DFT results

At the r²SCAN level, a (10-2) slab of sodium hexafluoroindate (space group P2_1/c, monoclinic) shows a surface formation energy of 0.49 J m⁻².
According to AMSET without the carriers' screening of phonons (r²SCAN's bands fitted to HSE06's, with spin-orbit coupling), Si2BP (space group I-42d, tetragonal) has an electron mobility at 600 K (AMSET) of 298 cm2/V·s, an AMSET-calculated power factor (PF) at 600 K, maximised over electron concentration of 45.0 μW/(cm K²), a S (AMSET, n_e = 10¹⁹ cm⁻³, T = 600 K) of -356 μV K⁻¹, a maximum figure of merit zT under electron doping at 600 K using an assumed lattice thermal conductivity of 1.38, a μ_e (AMSET, 600 K, second-best axis) of 400 cm2/V·s and a 1/τ_POP (electrons, pure crystal, 600 K) of 11.6 per ps.
According to r²SCAN+U, a (100) slab of ZnMnSi2O6 (space group C2/c, monoclinic) has a surface formation energy of 1.00 J m⁻².
At the r²SCAN+U level, Fe4Ti2O9 (space group P1, triclinic) shows a largest site-resolved magnetic moment of 3.89 μB, a spontaneous magnetization of 0.00 T and a lowest energy among non-FM spin configurations, referenced to FM of -125 meV per magnetic atom.
According to evGW0 from r²SCAN, cadmium carbodiimide (space group R-3m, rhombohedral) has an evGW0 direct band gap of 4.31 eV.
At the r²SCAN level, CaTi2SnO6 (space group Amm2, orthorhombic) shows a shear modulus μ of 53 GPa and a Young modulus of 134 GPa.
At the r²SCAN+rVV10 level, SrSbF5 (space group Pbcm) shows a magnetic moment of 0.00 μB/atom.
According to r²SCAN+rVV10, LiSb2Te4 (space group R-3m, rhombohedral) has an E_form of -0.32 eV/atom.
At the r²SCAN level, GdPd5Al2 (space group I4/mmm, tetragonal) shows a V/N of 15.8 A^3/atom.
According to HSE, CuAlTeS (space group Cc, monoclinic) has an E_form of -0.71 eV/atom.
According to r²SCAN+U, Sr3FeTiO7 (space group Aea2, orthorhombic) has an E_form of -2.91 eV/atom.
According to r²SCAN+rVV10, Bi2AsS2 (space group C2/m, monoclinic) has a V/N of 25.7 A^3/atom.
According to MPB, on r²SCAN with the gap of HSE06, Ba6ZrO8 (space group Fm-3m, cubic) has a short-wavelength limit of anomalous group-velocity dispersion in a waveguide of 695 nm.
According to HSE, Sr3GeN3 (space group R-3, rhombohedral) has a lattice contribution to the a-axis thermal conductivity at 300 K (HSE06 + BTE) of 4.89 W/mK, a lattice contribution to the thermal conductivity along b at 300 K (Boltzmann transport, HSE06 hybrid functional) of 4.89 W/mK, a lattice thermal conductivity along the c axis at 300 K (BTE, HSE06) of 4.29 W/mK, a phonon MFP at 50% of cumulative κ_L at 300 K from the HSE06 Boltzmann transport equation of 60.0 nm, a Tr(κ_L)/3 of the isotope-pure crystal at 300 K from the phonon Boltzmann equation with HSE06 of 4.71 W/mK and a relative weight of the four-phonon channel in the scattering of phonons that carry heat, from HSE06-based Boltzmann transport at 300 K of 4.6 %.
According to r²SCAN, with independent particles, TiV6Ge (space group Pm-3, cubic) has a film extinction coefficient at 248 nm of 2.99 and a n_film(248 nm) of 1.89.
According to r²SCAN, cubic perovskite strontium metagermanate has a density of 6.29 g/cm³, an E_compound − E_competing phases of 84 meV/atom and a cohesive energy of 5.28 eV/atom. In the lab, SrGeO3 (triclinic, P-1) shows a density of 4.47 g/cm³ (direct density measurement).
At the HSE level, gallium sesquisulfide (space group R-3c, rhombohedral) shows a calculated energy gap of 1.53 eV. In the lab, Ga2S3 (α) shows an optical gap of 3.42 eV (77 K).
At the G0W0 from r²SCAN level, KTa2Se4 (space group Pm) (start: r²SCAN) shows an excited-electron lifetime at 2 eV from one-shot GW of 2.9 fs, an inelastic mean free path (IMFP) of 2 eV electrons from G₀W₀ of 1.3 nm, an inelastic lifetime τ of 2 eV holes in the G0W0 approximation of 3.7 fs, a hot-hole inelastic mean free path λ_h at 2 eV from one-shot GW of 1.12 nm and an inelastic mean free path (IMFP) of 5 eV electrons from G₀W₀ of 0.6 nm.
At the harmonic phonons (r²SCAN, with PBEsol+U's Born charges) level, HfVF6 (space group Fm-3m, cubic) shows a lowest optical phonon frequency ω_opt(Γ) in r2SCAN (< 0 if imaginary) of -11 cm-1, a frequency of the top phonon branch at Γ at the r2SCAN level, ignoring LO-TO splitting of 651 cm-1, a r2SCAN frequency of the softest cell-doubling mode (imaginary shown as negative) of -9 cm-1 and a maximum phonon frequency (r2SCAN) of 654 cm-1.
At the r²SCAN level, V2Mn3Ga (space group P-3m1) shows a V/N of 13.5 A^3/atom.
According to r²SCAN+rVV10, BaSrMgWO6 (space group F-43m, cubic) has an E_form of -3.07 eV/atom.
At the HSE level, GeSi7 (space group P-43m, cubic) (temperature: 300) shows a κ_L along the highest-κ_L direction (BTE, HSE06, 300 K) of 70.88 W/mK, a Tr(κ_L)/3 of the isotope-pure crystal at 300 K from the phonon Boltzmann equation with HSE06 of 78.97 W/mK, a relative weight of the four-phonon channel in the scattering of phonons that carry heat, from HSE06-based Boltzmann transport at 300 K of 5.0 %, a phonon MFP at 50% of cumulative κ_L at 300 K from the HSE06 Boltzmann transport equation of 362.6 nm, a lattice contribution to the a-axis thermal conductivity at 300 K (HSE06 + BTE) of 70.88 W/mK and a lattice contribution to the thermal conductivity along b at 300 K (Boltzmann transport, HSE06 hybrid functional) of 70.88 W/mK.
According to r²SCAN, MnNi3Ga (space group Cmmm, orthorhombic) has a shear modulus μ of 82 GPa and a Young modulus of 212 GPa.
At the r²SCAN level, K2Zn6O7 (space group Pnnm) (no spin) shows a V/N of 13.0 A^3/atom. In the lab, K2Zn6O7 (P42nm) shows a volume of 13.20 Å³/atom (diffraction).
At the HSE level, TlCuHfS3 (space group Cmcm, orthorhombic) shows a calculated energy gap of 1.74 eV.
According to r²SCAN's bands fitted to HSE06's (with spin-orbit coupling), HgZn2Se3 (space group Imm2) (temperature: 300, bands: hse06, carriers: holes, doping: 19) has a HSE06+SOC band gap of the bands used of 1.22 eV.
At the GGA-PBEsol level, AlB2 (space group P6/mmm) shows a phonon-limited resistivity along the most conductive direction at 300 K of 3.29 μΩ cm, a ρ_max/ρ_min over crystal directions of 1.16, a Ziman resistivity ρ_e-ph at T = 77 K of 0.10 μΩ cm, a temperature coefficient of resistivity (TCR) due to electron-phonon scattering at 300 K of 0.553 % per K, an electron mean free time in the Drude model at 300 K of 16.5 fs and a DFT-PBEsol intraband plasma frequency of 9.06 eV.
At the r²SCAN level, LiY4Al3 (space group I4/mmm, tetragonal) shows an E_form of -0.37 eV/atom.
At the r²SCAN+U level, Sc2MoO6 (space group P4_2/mnm, tetragonal) shows a r2SCAN+U phonon thermal conductivity in the a direction at 300 K from Boltzmann transport theory of 7.35 W/mK, a b-axis κ_L at 300 K from the phonon BTE with r2SCAN+U of 7.35 W/mK, a c-axis lattice thermal conductivity at 300 K from the Boltzmann transport equation with r2SCAN+U of 7.50 W/mK, a maximum directional κ_L at 300 K from the r2SCAN+U phonon Boltzmann transport equation of 7.50 W/mK, a phonon mean free path at 50% cumulative lattice thermal conductivity at 300 K (BTE, r2SCAN+U) of 15.2 nm and a r2SCAN+U BTE mean phonon thermal conductivity at 300 K neglecting phonon-isotope scattering of 7.46 W/mK.
At the r²SCAN+DMFT at 600 K, paramagnetic, with an assumed rate for phonons level, MgIrO4 (space group P2/c, monoclinic) (double counting: following, bands: r2scan, kelvin: 600) (remark: with mostly assumed scattering) shows a ρ(T = 600 K) calculated within DMFT of 173 μΩ cm and a DFT+DMFT thermopower S(600 K) of -8.8 μV K⁻¹.
At the r²SCAN+rVV10 level, a (041) slab of Zr4N (space group Cmce, orthorhombic) shows a WF of 3.91 eV.
According to r²SCAN, a (110) slab of MgSi2 (space group P4_332, cubic) (remark: perhaps lowered by a distortion) has a surface formation energy of 0.43 J m⁻².